| Compound | Space group | Method | Result | experiment |
|---|---|---|---|---|
| CrB-type ScSi | Cmcm | DFT (PBEsol) | lattice constant b 9.823 Å; c lattice constant 3.640 Å | a = 3.988, b = 9.882, c = 3.659 Å (powder, experimental cell quoted from ICSD 42946, on the paper's own axes) |
| WAl4 | Cm | DFT (PBE) | lattice constant b 17.821 Å; c lattice constant 5.243 Å; β angle 99.98 ° | - |
| Ag2PdO2 | Immm | DFT (PBEsol) | lattice constant b 4.500 Å; c lattice constant 9.924 Å | a = 3.008, b = 4.555, c = 9.898 Å (diffraction, on the paper's own axes) |
| inverse spinel MgFe2O4 | Imma | DFT (PBE) | lattice constant b 5.995 Å; c lattice constant 8.345 Å | - |
| Sr(OH)2 | Pnma | HSE06 hybrid DFT | lattice constant b 3.933 Å; c lattice constant 6.054 Å | - |
| Ba6SbB3S12 | P21/c | DFT (PBE) | lattice constant b 21.258 Å | - |
| ScSI | Pmmn | HSE06 hybrid DFT | lattice constant b 5.066 Å; c lattice constant 9.919 Å | - |
| RbBa2P5O15 | Pc | r2SCAN meta-GGA | lattice constant b 7.329 Å; c lattice constant 13.938 Å; β angle 128.49 ° | - |
| CsYCdSe3 | Cmcm | r2SCAN meta-GGA | lattice constant b 16.117 Å; c lattice constant 11.168 Å | a = 4.239, b = 15.819, c = 11.064 Å (153 K, diffraction, on the paper's own axes) |
| InI | Cmcm | r2SCAN meta-GGA | lattice constant b 12.875 Å | a = 4.75, b = 12.76, c = 4.91 Å (diffraction, on the paper's own axes) |
| karrooite (MgTi2O5) | - | r2SCAN meta-GGA | lattice constant b 9.715 Å; c lattice constant 10.005 Å | a = 3.739, b = 9.719, c = 10.016 Å (powder XRD, on the paper's own axes) |
| B2S3-I | - | HSE06 hybrid DFT | lattice constant b 10.883 Å; c lattice constant 19.370 Å; β angle 91.87 ° | - |
| 2-MnP4 | - | DFT (PBE) | lattice constant b 5.836 Å; c lattice constant 5.868 Å; lattice angle α 107.31 °; β angle 115.84 °; angle between the a and b axes 93.76 ° | a = 5.861, b = 5.104, c = 5.836 Å (diffraction, on the paper's own axes) |
| TlPbI3 | Cmcm | DFT (PBEsol) | lattice constant b 14.868 Å; c lattice constant 11.673 Å | a = 4.625, b = 14.885, c = 11.857 Å (diffraction, on the paper's own axes) |
| GdSi | Pnma | r2SCAN meta-GGA | lattice constant b 3.880 Å; c lattice constant 5.765 Å | a = 7.973, b = 3.858, c = 5.753 Å (diffraction, on the paper's own axes) |
| NaSb | P21/c | DFT (PBE) | lattice constant b 6.413 Å; c lattice constant 12.562 Å; β angle 117.38 ° | a = 6.8, b = 6.34, c = 12.48 Å (experimental cell quoted from Crystal Structures 1, on the paper's own axes) |